Computed values

We ran r2SCAN+U+rVV10 on perovskite YScO3 and found that its formation energy from the elements is -3.95 eV atom⁻¹. When the (210) surface of vacancy-ordered double perovskite Rb2PdBr6 [Fm-3m] is calculated with r2SCAN+rVV10, the γ_surf is 0.28 J m⁻². As measured, SrTiO3 (Pm-3m) has a formation enthalpy of -1671 kJ/mol (298 K, Kubaschewski's thermochemical tables). When SrTiO3 [R-3] is calculated with DFT-r2SCAN, the formation energy from the elements is -3.33 eV atom⁻¹. Experiment gives HgCr2O4 (Fd-3m) a density of 7540 kg/m³ (cubic F). We ran DFT-r2SCAN on HgCr2O4 [No. 227] and found that its density is 7.46 g cm⁻³, its energy relative to competing phases is 45 meV per atom and its cohesive energy (E_coh) is 4.51 eV atom⁻¹. When CuNiS2 [No. 160] is calculated with DFT-PBEsol, the formation energy from the elements is -0.30 eV atom⁻¹. When Ba2BiGa11O20 [No. 8] is calculated with DFT-r2SCAN, the net spin moment is 0.00 μB per atom. We ran r2SCAN+rVV10 on InSbSe(0 1 0) surface [No. 6] (remark: perhaps lowered by a distortion) and found that its γ_surf is 0.70 J m⁻². We ran G0W0 from r2SCAN on Te7O6F30 [R-3] and found that its onset energy of fast electron-initiated impact ionization (G0W0) is 16.4 eV, its onset energy of fast impact ionization for holes (G0W0) is 9.4 eV, its G0W0 electron lifetime at 15 eV above the CBM is 17.46 fs and its one-shot GW band gap adopted for the impact-ionization rate calculation is 6.50 eV. We ran DFT-r2SCAN on MgSi23(1 0 0) surface [No. 223] and found that its γ_surf is 1.15 J m⁻². We ran r2SCAN+rVV10 on Ca2AlNbO6 [No. 14] and found that its density is 4.48 g cm⁻³, its energy relative to competing phases is -33 meV per atom and its cohesive energy (E_coh) is 6.54 eV atom⁻¹. We ran DFT-r2SCAN on Tm2Cu2Hg(0 0 1) surface [No. 127] and found that its γ_surf is 1.33 J m⁻². When La2Y2O [No. 123] is calculated with r2SCAN+rVV10, the net spin moment is 0.00 μB per atom. When NpGa4 [No. 74] is calculated with DFT-r2SCAN, the volume per atom is 18.9 Å³/atom. We ran r2SCANh on AgGa24B7N32 [No. 1] (remark: the magnetic order is undecided) and found that its maximum local magnetic moment is 0.43 Bohr magnetons and its saturation magnetic polarisation Js is 0.04 T. We ran RPBE on PdPt4(1 2 1) surface [No. 87] (slab: large) and found that its H adsorption energy (RPBE) is -0.43 eV, its S adsorption energy (RPBE) is -1.594 eV and its hydrogen adsorption energy minus sulfur adsorption energy calculated with the RPBE functional is 1.16 eV. We ran DFT-r2SCAN on Sr3Zr2O7 [No. 68] and found that its density is 5.22 g cm⁻³, its energy relative to competing phases is 16 meV per atom and its cohesive energy (E_coh) is 6.53 eV atom⁻¹. When MgGa2SiN4 [Pmn21] is calculated with derived from HSE06, and from the study of self-trapping (r2SCAN+rVV10, with the carrier's self-interaction removed), with any spin-orbit correction, the theoretical bandgap with any SOC correction, minus the depth of the hole polaron level is 3.79 eV. We ran DFT-r2SCAN on AlGeO2(01-18) surface [No. 166] and found that its H2 adsorption energy ΔE_ads in the molecular state from r2SCAN is -0.06 eV. In the lab, Hf2PbC (P63/mmc) shows a linear thermal expansion coefficient of 8.3 10⁻⁶/K (211 MAX phase, polycrystal, dilatometry). When Hf2PbC MAX phase is calculated with DFT-r2SCAN, the mean linear thermal expansion coefficient at 300 K within the full quasi-harmonic approximation (r2SCAN) is 7.7 ppm/K and the r²SCAN fraction of the positive part of CTE(300 K) compensated by modes with γi < 0 is 0.00 %. We ran DFT-HSE06 on Mn16O31Se [No. 8] and found that its theoretical bandgap energy is 0.96 eV. We ran DFT-r2SCAN on Dy4Cu3Ga(2 1 1) surface [No. 229] and found that its work function φ is 3.10 eV. We ran the study of a defect (r2SCAN, against HSE06's band edges, with one trapped carrier's self-interaction removed) on Y at the Ti position (YTi) in Sr2Ti3O8 [No. 12] and found that its defect formation energy for a midgap Fermi level, minimized over the allowed atomic chemical potentials is 1.36 eV. We ran DFT-HSE06 on KNaLaNbO5 [No. 129] and found that its theoretical direct band gap is 5.12 eV and its theoretical fundamental gap including spin–orbit effects is 5.06 eV. We ran r2SCAN+rVV10 on NaErS2 [I41/amd] (remark: 4f moments left out) and found that its net spin moment is 0.00 μB per atom. When Na2Sn2Se3 [No. 14] is calculated with DFT-r2SCAN, the density is 4.31 g cm⁻³, the energy relative to competing phases is 59 meV per atom and the cohesive energy (E_coh) is 3.09 eV atom⁻¹. We ran r2SCAN+rVV10 on In2TeSe2 [No. 9] and found that its density is 5.51 g cm⁻³, its energy relative to competing phases is 11 meV per atom and its cohesive energy (E_coh) is 3.22 eV atom⁻¹. Experiment gives Ca3Pd4Bi8 (Pbam) a volume of 25.50 Å³/atom (diffraction). When Ca3Pd4Bi8 [No. 55] is calculated with revTPSS, the volume per atom is 25.5 Å³/atom. We ran r2SCAN+rVV10 on AlNbCl8 [No. 63] and found that its density is 2.52 g cm⁻³, its energy relative to competing phases is 20 meV per atom and its cohesive energy (E_coh) is 3.77 eV atom⁻¹. We ran DFT-r2SCAN on Ta6Nb5(5 1 -1) surface [No. 12] (remark: on (51−1), O next to Nb, H to Nb and Ta) and found that its kinetic barrier to dissociation of surface-bound H2O with the r2SCAN meta-GGA is 0.18 eV, its H2O dissociated-state energy with the fragments next to each other (r2SCAN meta-GGA) is -3.22 eV and its transition-state energy ETS for dissociative adsorption of H2O (r²SCAN) is -0.542 eV. When Hf5NiSb3(0001) surface [No. 193] (no spin) is calculated with r2SCAN+rVV10, the γ_surf is 1.73 J m⁻². When a neutral Pd vacancy (VPd) in PdZn3 [No. 139] is calculated with r2SCAN with the RPA's correction, the V_Pd formation energy (RPA-corrected) is 2.32 eV. We ran DFT-PBEsol on Y5Ge4 [No. 62] and found that its net spin moment is 0.00 μB per atom.